crystal; space group; case; theory; result; observed
CaAl2S4; I422, No. 97; uniaxially strained by -0.8% along [100]; GGA-PBEsol; calculated band gap 3.28 eV; unstrained CaAl2S4 (Fddd): band gap 4.63 eV (single crystal, 300 K, optical energy gap)
TlCuO2; P63/mmc; -; r2SCAN meta-GGA; volume 15.3 Å³/atom; -
Ba2Cu3P3; Immm, No. 71; -; r2SCAN meta-GGA; formation energy -0.60 eV/atom; -
In2O3; C2/m, No. 12; -; r2SCAN meta-GGA; volume 12.3 Å³/atom; In2O3 (R-3c): volume 12.61 Å³/atom (diffraction)